Computed values

silver gold nitride AgAu2N (P4/mmm, no. 123), +0.5% (001) biaxial strain | PBE | mean in-plane stress σ_∥ (positive = tensile): 1.144 GPa
Y2CdS4 thiospinel, +3% biaxial strain parallel to (001), zero out-of-plane strain | PET-OMat-S (machine-learned potential) | strain energy per atom: 18.29 meV atom⁻¹ | mean in-plane stress σ_∥ (positive = tensile): 3.564 GPa
Al2AsBi (P-4m2, no. 115) | PBE (remark: without LO-TO splitting) | top zone-centre optical mode: 316 cm-1
TaNb2CN2 (P-6m2, no. 187), +1.5% (0001) biaxial strain | PBEsol | relative change in the (0001) interplanar spacing: -0.466 %
wurtzite zinc monoselenide | r2SCAN (remark: without LO-TO splitting) | top zone-centre optical mode: 214 cm-1 [experiment: ZnSe (zincblende, F-43m): highest zone-centre phonon 207 cm⁻¹ (Raman scattering)]
O3-sodium cobalt oxide (R-3m, no. 166) | PBE | lattice parameter a: 2.933 angstrom | c: 15.60 angstrom | crystal density: 4.883 g/cc | average nearest-neighbor distance: 2.053 angstrom | d_min(Co–any atom): 1.957 angstrom [experiment: a = 2.888, c = 15.599 Å (rhombohedral layered, 300 K, hexagonal setting, powder XRD)]
Sb4Se3Te3, sheet, +4.5% biaxial strain in its plane | PBEsol | strain energy per atom: 28.18 meV atom⁻¹ | avg. in-plane σ_2D (tension > 0): 3.161 N/m
CuAu-I ordered InGaAs2 (P-4m2), -0.8% biaxial strain in the (001) plane | r2SCAN (remark: without LO-TO splitting) | top zone-centre optical mode: 251 cm-1
MnP-type NiSi (Pnma) | PET-OMat-S (machine-learned potential) | V/N: 12.1 Å3/atom [experiment: volume 12.10 Å³/atom (diffraction)]
rock-salt TiN (Fm-3m) | PBE | B_0: 276 GPa [experiment: bulk modulus 282 GPa (powder, radial X-ray diffraction in a diamond-anvil cell at 54.7 degrees)]
In4Ga2AsSb5 (P3m1) | r2SCAN | E_f: -0.23 eV per atom
Ag2SnBr4Cl2 (I4/mmm, no. 139) | MACE-MPA-0 (machine-learned potential) (remark: doubtful: it relaxed to a cell whose proportions differ from the given one's by over 8%) | V/N: 29.0 Å3/atom